First-principles data

With r2SCAN, we obtain for YAgGa2Al (I-4m2, No. 119) a ΔH_f of -0.51 eV/atom.
With r2SCAN, we obtain for HfNbSn (I4/mmm) a ΔH_f of -0.35 eV/atom.
With LDA, we obtain for KNa2AsS4 (I-42m, No. 121) a calculated E_gap of 1.71 eV.
Calculations on CsAgHfF6 (P312, No. 149) with LDA (remark: without LO-TO splitting) yield a highest-frequency Γ mode without LO–TO splitting of 597 1/cm.
With AM05, we obtain for BaSe (R3m) an average volume per atom of 35.5 Å³/atom. Experimentally, BaSe (Fm-3m) has a volume of 35.94 Å³/atom (diffraction).
Calculations on In3Ni2 (Immm, No. 71) with LDA yield an electronic DOS in a window of about ±0.2 eV centered on the Fermi energy of 0.361 states/eV per atom.
Calculations on SrCa5Te6 (C2/m, No. 12) with rSCAN yield a calculated minimum vertical band gap of 2.640 eV.
With PET-OMAD-S (machine-learned potential), we obtain for Y2AsSe (Pmmn, No. 59) an average volume per atom of 23.3 Å³/atom.
Calculations on MgYPt2 (Fm-3m, No. 225) with LAK yield an electronic DOS in a window of about ±0.2 eV centered on the Fermi energy of 0.453 states/eV per atom and a mean carrier speed at the Fermi energy of 8.152 10⁵ m/s.
Calculations on BaYPt2 (Amm2, No. 38) with PET-MAD-S 1.6 (machine-learned potential) yield a compression modulus of 38 GPa.
Calculations on ZnTl2SnP4 (I-42m, No. 121) with r2SCAN yield a ΔH_f of -0.05 eV/atom.
Calculations on La3Bi2S (Immm) with r2SCAN yield a lowest optical phonon frequency at Γ (imaginary shown as negative) of 53.87 1/cm.